DFT results

Y2Cu4As5 (I4/mmm), -0.8% uniaxial strain along [110] by HSE06 hybrid DFT => calculated energy band gap 0.00 eV
FrK2NbO4 (I-42m), +1.5% shear strain between [110] and [001] by SCAN+rVV10 => calculated energy band gap 4.03 eV
Sb4O2S2TeSe (P-1), ordered, space group P-1, 100% unlike pairs by HSE06+D3 (remark: doubtful: the cells may differ in a second way, such as a distortion that only some of them made, so their differences needn't come from the stated change) => calculated energy band gap 1.31 eV
SrCuAsF (P4/nmm) by PBEsol+U => calculated energy band gap 0.00 eV
RuRh8 (I4/mmm), +1% biaxial strain in the (001) plane by r2SCAN meta-GGA => calculated energy band gap 0.00 eV
La2CdPtO6 (R-3), -1.2% uniaxial deformation along [1-100] by vdW-DF2 => calculated energy band gap 1.91 eV
CuCl2 (P21/c) by HSE06 hybrid DFT => calculated energy band gap 2.40 eV
Pb3HfTi2O9 (Pm) by DFT-LDA => calculated energy band gap 1.90 eV
SnPt2S2Se4 (P3m1), +0.75% uniaxial strain along [0001] by DFT-LDA => calculated energy band gap 0.00 eV
KScIn2Br6 (R3), ordered, space group R3, 70% unlike pairs by HSE06 hybrid DFT (remark: doubtful: a label or description may not fit the structure that was computed) => calculated energy band gap 3.56 eV
ordered MnSe0.5Te0.5 (Pmmn), +2% (001) biaxial strain by r2SCAN meta-GGA (remark: not the ground state) => calculated energy band gap 0.00 eV; vs measured: MnSe0.5Te0.5 (alloy, P63mc): band gap 2.7 eV (film, UV-visible optical transmission)
Ta2CrMo (P4/mmm) by rMS-RPBEl => calculated energy band gap 0.00 eV
Tl2SeCl4Br2 (I4/mmm), -1.5% (001) biaxial strain by DFT-LDA => calculated energy band gap 2.18 eV
ilmenite-type MgGeO3 by HSE06@PBE => calculated energy band gap 5.95 eV; vs measured: MgGeO3 (Pbca): optical gap 5.68 eV (polycrystal, 295 K, diffuse reflectance)
Ag3PO4 (P-43n), +2.25% biaxial strain in the (001) plane by BEEF-vdW => calculated energy band gap 0.35 eV
In2Al4P3Sb3 (P3m1) by HSE12 => calculated energy band gap 0.50 eV
C9H8BrNO (P-1) by CAM-B3LYP => calculated energy band gap 7.02 eV
perovskite BaSnO3, at a pressure of 2 GPa by HSE06 hybrid DFT => calculated energy band gap 2.77 eV; vs measured: BaSnO3 (cubic perovskite, Pm-3m) at ambient pressure: band gap 2.95 eV (single crystal, optical transmission)
C8H6S2 (P21/c) by evGW@r2SCAN => calculated energy band gap 4.92 eV
InSc2Al4N7 (R3m), -1% (0001) biaxial strain by evGW0@r2SCAN => calculated energy band gap 2.76 eV
Mg2CdZn2S5 (I-4m2) by HSE06 hybrid DFT => calculated energy band gap 3.46 eV
Y2SiCrO8 (I-4) by revPBE0 => calculated energy band gap 2.72 eV
PtNi3Si2 (P-6m2), at 3 GPa by HSE06 hybrid DFT => calculated energy band gap 0.00 eV
RuIn3 (P42/mnm) by B3PW91 => calculated energy band gap 1.03 eV